Calculated properties

orthorhombic LaScO3 in Pnma, -1% (001) biaxial strain by PET-OMat-S (machine-learned potential) → volume 13 Å³/atom; vs expt.: unstrained LaScO3 (Pnma): volume = 13.31 Å³/atom (diffraction)
Sn2MgO3 in P4/nmm, -2.25% biaxial strain in the (001) plane by rev-vdW-DF2 → total energy per atom referenced to zero strain 11.99 meV atom⁻¹, ⟨σ∥⟩ (tension positive) -4.755 GPa